Simulation summary

According to optB88-vdW, Ge₄Te₃Se (space group R3m, rhombohedral) has an atomic volume of 27.6 Å3/atom. At the PET-OMat-S (machine-learned potential) level, In₄Al₄As₃PBi₄ (space group Imm2, orthorhombic) shows an atomic volume of 30.8 Å3/atom. At the PBEsol level, cadmium telluride (CdTe) shows an atomic volume of 34.3 Å3/atom. In the lab, it shows a volume of 34.01 Å³/atom (diffraction). At the r2SCAN+rVV10 level, PbNbO3 (space group Pm-3m) shows an atomic volume of 13.3 Å3/atom. At the PBEsol level, Sc₂AlGaO₆ (space group R3, rhombohedral) shows an atomic volume of 10.2 Å3/atom. At the r2SCAN level, A15 Nb₃Ir shows an atomic volume of 17.1 Å3/atom. Experiment gives Nb3Ir (Pm-3n) a volume of 16.89 Å³/atom (diffraction). According to MACE-MPA-0 (machine-learned potential), lead dichloride (PbCl₂) (space group Fm-3m, cubic) has an atomic volume of 29.3 Å3/atom. As measured, PbCl2 (Pnma) has a volume of 25.91 Å³/atom (diffraction). According to PBE, indium(III) nitride (InN) has an atomic volume of 16.0 Å3/atom. Experiment gives InN (P63mc) a volume of 15.39 Å³/atom (diffraction).